Computed values

SCAN run on RuCo3Al4 (P4/mmm) (remark: doubtful: it includes the strain energy of another functional's geometry) finished: formation energy = -0.69 eV per atom
AM05 run on platinum (Pt) (Fm-3m) finished: density of states within about 0.4 eV of the Fermi level = 1.562 states/eV per atom
TM run on CrPt5 (P-62m) (remark: not the ground state) finished: formation energy = -0.08 eV per atom
DFT (PBEsol) run on Ag2Cu (P4/mmm) finished: volume = 14.9 Å³ per atom
MS1 run on γ-titanium aluminide finished: density of states within about 0.2 eV of the Fermi level = 0.750 states/eV per atom, mean Fermi velocity = 4.215 10⁵ m/s
WC+SOC run on CaS2Sn (P4/mmm), +1.5% (001) biaxial strain (remark: doubtful: the gap is so narrow that the bands may be crossed or inverted) finished: calculated smallest direct gap = 0.150 eV
PET-OMat-S (machine-learned potential) run on N3Ta2W (P-62c) finished: formation energy = -0.83 eV per atom
DFT (PBEsol) run on Hg2Mg3O6Zn (Pm) finished: transverse speed of sound in a polycrystal = 2.005 km/s, elastic Debye temperature = 296.2 K
DFT (LDA) run on silver bismuth sulfide (AgBiS2) (P-4m2) (remark: doubtful: it includes the strain energy of another functional's geometry) finished: formation energy = -0.14 eV per atom [measured: AgBiS2 (phase not stated): formation enthalpy = -118.6 kJ/mol, or -0.3073 eV/atom (298 K, EMF)]
PBEsol+D3 run on F6MgPb (R-3) finished: volume = 13.1 Å³ per atom [measured: volume = 13.88 Å³/atom (diffraction)]
r2SCAN+D3(BJ)-ATM run on Ca5Se4Te (I4/m), -1% (001) biaxial strain finished: static dielectric constant = 11.1
MS1 run on Ba2LaTaO6 (R-3) finished: formation energy = -3.23 eV per atom
DFT (r2SCAN) run on In6PSb5 (P3m1) finished: formation energy = -0.22 eV per atom
DFT (r2SCAN) run on In2N4ScY (R-3m) (remark: doubtful: two programs disagree under PBEsol) finished: mean electron effective mass = 0.22 electron masses
EAM (force field) run on Ni5Ta (F-43m), -2.4% uniaxial deformation along [111] (remark: without LO-TO splitting) finished: highest zone-center phonon frequency = 472 cm⁻¹
DFT (LDA) run on Ca3Ga2O6 (I4/mmm), external pressure of 6 GPa finished: mean electronic relative permittivity = 4.051, long-wavelength refractive index (mean over directions) = 2.013, birefringence (extraordinary less ordinary index) = -0.043